HSE06 hybrid DFT run on Ag3FO4S in P-43m, no. 215, -1.2% biaxial strain in the (001) plane finished: theoretical electronic band gap = 2.59 eV
r2SCAN meta-GGA run on double perovskite Ba2O6ScTa in Fm-3m, no. 225 finished: theoretical electronic band gap = 3.61 eV [experiment: band gap = 4.66 eV (powder, diffuse reflectance)]
PBEsol+DMFT run on MoCo in R-3m (remark: not the ground state) finished: theoretical electronic band gap = 0.00 eV
HSE06 hybrid DFT run on Co3PdPt2 in Amm2 finished: theoretical electronic band gap = 0.00 eV
HSE06 hybrid DFT run on AlCo2GaMn2Pd2 in P-4m2, no. 115 finished: theoretical electronic band gap = 0.00 eV
DFT (PBEsol) run on BaPd5 in F-43m, no. 216 finished: theoretical electronic band gap = 0.00 eV
mTASK run on SrCaY4O8 in Amm2, -1.2% biaxial strain in the (001) plane finished: theoretical electronic band gap = 5.00 eV
HSE06 hybrid DFT run on TaP in I41md, +1.6% uniaxial strain along [110] finished: theoretical electronic band gap = 0.00 eV [experiment: unstrained TaP (I41md): band gap = 0 eV (metallic, no gap)]